crystal  symmetry  case  lab value  theory  remark  electron effective mass [m₀]
Al$_6$P$_3$As$_2$Sb  C2  -  -  GLLB-SC  -  0.30
HgCd$_4$S$_5$  I$\bar{4}$m2  +3% shear, axes [100] and [001]  -  PBE  -  0.09
TiZrSn$_2$O$_6$  P4/mmm  -  -  LDA+U  -  0.25
Ga$_2$InN$_3$  P3m1  -  -  SCAN  -  0.10
Sn$_2$GeSiO$_8$  Pm  +0.5% isotropic strain within the (001) plane  -  PBE+D3(BJ)  -  0.20
ZnCdSe$_2$  P$\bar{4}$m2  -  -  r2SCAN  -  0.11
SbFeO$_3$  R3m  [0001] axis strained uniaxially by +1.5%  -  r2SCAN  -  2.91
NbYO$_4$  P$\bar{4}$m2  -  -  PBE  doubtful  0.64
MoWS$_2$Se$_2$  P3m1  +2% [11$\bar{2}$0] uniaxial strain, lateral dimensions fixed  -  GFN1-xTB (tight binding)  -  0.92
Al$_3$Ga$_3$P$_5$As  P3m1  +1% isotropic strain within the (0001) plane  -  revPBE  -  0.19
TiPbSr$_2$O$_6$  P4/mmm  -  -  PBE  -  0.28
TaNb2VO10  Pm  +1.5% uniaxial strain along [100], other dimensions held  -  PBE+D3(BJ)  doubtful  1.49
Sn$_2$Ge$_2$SSe$_3$  Pm  +2.25% shear, axes [001] and [100]  -  rVV10  -  0.33
ZrGeSi$_2$O$_8$  P3m1  -  -  r2SCAN  -  0.71
Mg$_3$SeTe$_2$  P3m1  -  -  PBE+D3(BJ)  -  0.20
WMoTe4  P-6m2  -  -  LDA+SOC  -  0.45
Al$_4$SbAs$_3$  P$\bar{4}$3m  -  -  PBEsol  -  0.15
Be$_3$Cd$_3$S$_5$Se  P3m1  [0001] axis strained uniaxially by -1%  -  GLLB-SC  -  0.28
Al$_2$Ga$_2$AsSb$_3$  R3m  -  -  PBEsol  doubtful: the gap is so narrow that the bands may be inverted  0.07
BN  Fmm2  +2.4% [100] uniaxial strain, lateral dimensions fixed  -  rVV10  -  0.49
zincblende ZnSe  -  [110] axis strained uniaxially by +2.4%  unstrained ZnSe (F-43m): electron mass 0.13 m_e  GLLB-SC  -  0.12
cubic K3Sb  Fm-3m  at 3 GPa  -  LDA  -  0.16
AlGaAs$_2$  P3m1  -  -  PBE  -  0.06
In2Ga3Al3N8  Pm  -  -  PBE  doubtful: the differences between the cells may be largely numerical noise or rounding  0.17
Na$_2$GeO$_3$  Cmc2$_1$  +1.5% isotropic strain within the (001) plane  -  r2SCAN+D3(BJ)  -  0.43
Ba$_2$OBr$_2$  Cmmm  -  -  r2SCAN  -  0.61
NbRbN$_2$  R$\bar{3}$m  -  -  PBEsol  -  0.46
Y2ScAlN4  R-3m  -  -  WC  doubtful: the gap is so narrow that the bands may be inverted  0.25
TaNbO5  Pm  +1% biaxial strain in the (010) plane  -  LDA  doubtful  0.66
MnSbS3  R-3  -0.8% biaxial strain in the (0001) plane  -  rVV10  -  0.83
Al$_2$AsP  R3m  -  -  PBE+D3  -  0.32
TiAl$_2$SrO$_6$  P4/mmm  -  -  PBE  -  0.92